crystal; symmetry; system; functional; computed bandgap energy [eV]; expt.
Ge2SbBiS5; P3m1, trigonal; ultrathin sheet, 1L; HSE06@PBE; 1.09; -
AlGaN2; R-3m; (10-10) surface, 5.1 Å film; HSE03; 0.25; -
Ge2SSe; Pmc21; -; r2SCAN; 1.01; Ge2SSe (alloy, Pnma): band gap = 1.28 eV (optical absorption)
MgZnO2; P-4m2, tetragonal; -; HSE06@PBE; 3.74; Mg0.5Zn0.5O (alloy): band gap = 4.5 eV (film, metastable solid solution)
In8Se5S3; -; sheet; PBE; 1.53; -
Ga4Al4N2As5P; Cm; -; PBE0@PBE; 1.78; -
Mg3ZnSe2S2; Cm; -; r2SCAN; 2.94; -
In4AlP3SbAs; Pm, monoclinic; -; PBE; 0.00; -
SnPbZrTiO6; Imm2, orthorhombic; -; PBE; 1.62; -
HfTa2Nb2C5 (010) surface; Imm2, orthorhombic; 6.7 Å thick layer; r2SCAN; 0.00; -
GeSiO4 (010) surface; P21/c, monoclinic; 8.7 Å thick layer; HSE06@PBE; 4.61; -
MnPtS4; P2/m, monoclinic; -; HSE06; 0.00; -
FeSiO3 (iron(II) metasilicate); C2/c, monoclinic; (001) facet, 9.9 Å thick layer; PBE0; 2.08; -
BiTeI (bismuth tellurium iodide); P3m1, trigonal; ultrathin sheet, 1L; HSE06@PBE; 2.11; bulk BiTeI (trigonal polar layered, P3m1): band gap = 0.36 eV (optical spectroscopy)
chalcopyrite copper aluminum selenide (110) surface; -; 4.0 Å thick layer; r2SCAN0; 4.52; bulk CuAlSe2 (chalcopyrite, I-42d): band gap = 2.65 eV (110 K)
GaAlAsSb; P3m1; (11-20) surface, 8.3 Å film; HSE06@PBE; 1.52; -
GaAl4P3Sb2; R3m, rhombohedral; -; HSE06; 0.54; -
HfSSe; P3m1, trigonal; ultrathin sheet, 2-layer slab; PBE+D3(BJ); 0.64; -
c-boron nitride (110) surface; -; 10.2 Å thick layer; PBE0@PBE; 4.66; bulk BN (cubic (zincblende), F-43m): band gap = 6.0 eV (indirect)
TiSi3C4; P3m1, trigonal; -; PBE; 1.03; -
NiRu (110) surface; P4/mmm, tetragonal; 10.9 Å thick layer; LDA (VWN); 0.00; -
LaAlTa2O8; Cm, monoclinic; -; mBJ; 4.42; -
K2PtH4 (100) surface; I4/mmm, tetragonal; 5.7 Å thick layer; HSE06@PBE; 4.24; -
PbGe (110) surface; F-43m, cubic; 6.8 Å thick layer; PBE; 0.00; -